ZrGeTe4 (Cmc21): calculated and measured properties

### Highest zone-center phonon (calculated without LO-TO splitting)
| source | value | notes |
|---|---|---|
| r2SCAN+rVV10 | 239 cm⁻¹ | calculated |
| expt. | 240.8 cm⁻¹ | Raman |

### Band gap
| source | value | notes |
|---|---|---|
| LAK | 0.51 eV | calculated |
| PBEsol-1/2, on the r2SCAN+rVV10 structure | 0.44 eV | calculated |
| r2SCAN meta-GGA | 0.58 eV | calculated |
| GGA-PBEsol | 0.14 eV | calculated |
| HSE06, on the r2SCAN+rVV10 structure | 0.74 eV | calculated |
| GGA-PBE | 0.41 eV | calculated |
| vdW-DF2 | 0.24 eV | calculated |
| SCAN | 0.46 eV | calculated |
| r2SCAN-L | 0.56 eV | calculated |
| HLE17, on the r2SCAN+rVV10 structure | 0.61 eV | calculated |
| r2SCAN+D4 | 0.52 eV | calculated |
| HSE06@PBE | 0.71 eV | calculated |
| PBE0 | 1.54 eV | calculated |
| LAK, on the r2SCAN+rVV10 structure | 0.52 eV | calculated |
| expt. | 0.5 eV | photoresponse onset |

### Volume
| source | value | notes |
|---|---|---|
| r2SCAN meta-GGA | 31.44 Å³/atom | calculated |
| r2SCAN+D3 | 29.86 Å³/atom | calculated |
| vdW-DF2 | 34.86 Å³/atom | calculated |
| GGA-PBE | 32.18 Å³/atom | calculated |
| vdW-DF3-opt2 | 29.34 Å³/atom | calculated |
| GGA-PBEsol | 28.65 Å³/atom | calculated |
| r2SCAN-L | 31.44 Å³/atom | calculated |
| optB86b-vdW | 29.5 Å³/atom | calculated |
| HSE06 hybrid DFT | 30.91 Å³/atom | calculated |
| DFT-LDA | 27.71 Å³/atom | calculated |
| revTPSS | 29.47 Å³/atom | calculated |
| PET-OMat-S+D3(BJ) (machine-learned potential) | 28.23 Å³/atom | calculated |
| PBE0 | 31.58 Å³/atom | calculated |
| MS2 | 29.71 Å³/atom | calculated |
| expt. | 29.04 Å³/atom | 150 K, diffraction |